Computed values

HSE06+D3 run on ScGaO2 [R3m] finished: calculated direct band gap = 2.14 eV, crystal density = 4.47 g cm⁻³
DFT-HSE06 run on LaTeBr [Pnma] finished: calculated direct band gap = 1.37 eV
DFT-PBE run on CaLa3 [Pm-3m], (1 1 1) slab finished: surface energy σ = 0.68 J/m^2
DFT-r2SCAN run on Cs3Li2Tl5O10 [P3m1] finished: E_f = -1.10 eV atom⁻¹
DFT-r2SCAN run on ScS [P6_3/mmc] finished: E_f = -2.06 eV atom⁻¹; vs experiment: ScS (Fm-3m): formation enthalpy = -413 kJ/mol (powder, 298 K, mass-loss Knudsen effusion)
DFT-r2SCAN run on PdAs2 [Pa-3], (1 1 0) slab finished: surface energy σ = 1.09 J/m^2
DD-r2SCANH with spin-orbit coupling run on RbOH [Pnma] finished: calculated band gap = 7.63 eV
G0W0@r2SCAN run on Al3BC3 [P63/mmc] finished: calculated fundamental band gap from G₀W₀ = 3.08 eV
DFT-r2SCAN run on SrNi2B2 [I4/mmm] finished: mean atomic volume = 13.8 Å³ per atom
DFT-HSE06 run on LiGaSi2N4 [I-4] finished: calculated band gap = 4.57 eV
DFT-r2SCAN run on AcPtSi [P63/mmc] finished: mean atomic volume = 24.0 Å³ per atom
DFT-r2SCAN run on Ba2Cu7Se6 [Amm2] finished: crystal density = 6.35 g cm⁻³, energy relative to competing phases = 16 meV per atom, cohesive energy (E_coh) = 3.85 eV atom⁻¹, density of states at the Fermi level = 0.32 per eV per atom
VASP (PBEsol with hybrid band edges) run on GaAs grown in a hydrogen ambient (10^−1 bar, 600 °C, anion share 0.38) with Zn at a doping level of 10^16.4 cm⁻³ and given a post-growth anneal at 400 °C (remark: an upper limit) finished: base-10 logarithm of the compensating charge per cubic centimeter = 12
r2SCAN+rVV10 run on cubic KTaO3 finished: magnetic moment per atom = 0.00 μB/atom
HSE (33% exact exchange) with PBEsol spin-orbit shift run on Zn/Cd co-doped CuI (Zn: 10^15.1 cm⁻³, Cd: 10^15 cm⁻³, growth temperature: 350 °C, anion share: 1) finished: acceptor energy level = 0.150 eV
VASP (PBEsol) run on Ge, doped with 10^20.44 cm⁻³ Ga, grown at 900 °C finished: decimal logarithm of the hole number density per cubic centimetre = 20.44, acceptor energy level = 0.00790 eV, supersaturation Δμ = -0.480 eV
r2SCAN+rVV10 run on Y(TeO3)F [P2_1/m] finished: magnetic moment per atom = 0.00 μB/atom
DFT-r2SCAN run on Dy3Y2Pd2Pb [I-42m], H interstitial defect (remark: 4f moments left out) finished: binding energy Eb of one inserted H atom = 1.24 eV, ΔV on adding one H atom = -0.3 Å^3, change in total cell magnetisation on addition of one hydrogen atom = 0.00 μB
Our DFT code (r2SCAN) run on 10^19.5 cm⁻³ Ga-doped Ge–10 at.% Si grown at a temperature of 600 °C finished: decimal logarithm of the hole number density per cubic centimetre = 19.50, supersaturation Δμ = -0.582 eV
DFT-PBEsol run on 0.96 µm of Al3GaAsSb3, doped to 1e15 cm⁻³ finished: energy relative to the phase-separated binaries = 33.8 meV per atom
r2SCAN+rVV10 run on Pt3ThS4 [Pm-3n] finished: crystal density = 10.57 g cm⁻³, energy relative to competing phases = 99 meV per atom, cohesive energy (E_coh) = 5.66 eV atom⁻¹, density of states at the Fermi level = 0.34 per eV per atom
DFT-HSE06 run on B2PN [P3m1] finished: calculated band gap = 1.20 eV
DFT-r2SCAN run on NaHf4Os3Au2 [P4/mmm], (0 0 1) slab, alternative slab cut finished: surface energy σ = 0.76 J/m^2
DFT-r2SCAN run on Ra3LaCoO6 [R-3c] finished: mean atomic volume = 17.4 Å³ per atom
r2SCAN+D4 run on Li3BiO3 [P-3] finished: crystal density = 4.83 g cm⁻³
DFT-r2SCAN run on diamond cubic Si finished: bulk modulus B0 = 97 GPa; vs experiment: bulk modulus = 99 GPa (diamond)
Our DFT code (r2SCAN) run on 400 °C-annealed MgTe with a CdTe content of 10% and phosphorus doping of 10^20 cm⁻³ (growth conditions: 1000 °C, anion share 0.5, 10^0 bar hydrogen) finished: decimal logarithm of the hole number density per cubic centimetre = 19.02, acceptor energy level = 0.217 eV, base-10 logarithm of the compensating charge per cubic centimeter = 18.72, supersaturation Δμ = 0.569 eV
Our DFT code (PBEsol) run on MoSe2: monolayer MoSe2 with 3 H added and 2 Se removed, structure cd0c8e finished: E − E_initial = -0.06 eV
VASP (PBEsol with hybrid band edges) run on ZnTe with 10^17.27 lithium dopant atoms per cubic centimetre, synthesized at 800 °C with the anion share set to 1 finished: decimal logarithm of the hole number density per cubic centimetre = 17.42, base-10 logarithm of the compensating charge per cubic centimeter = 15.5, decimal logarithm of the solubility in atoms per cubic centimetre = 20.68, supersaturation Δμ = -0.747 eV
Our DFT code (PBEsol) run on HfO2: monoclinic HfO2 with 1 N and 1 O added, in charge state −1, structure 13cdaf finished: E − E_initial = -0.22 eV
DFT-r2SCAN run on Nb2TcRhAs2 [Pmn21] finished: mean atomic volume = 15.5 Å³ per atom
DFT-r2SCAN run on ZnPtV2O8 [Pmma] finished: E_f = -1.85 eV atom⁻¹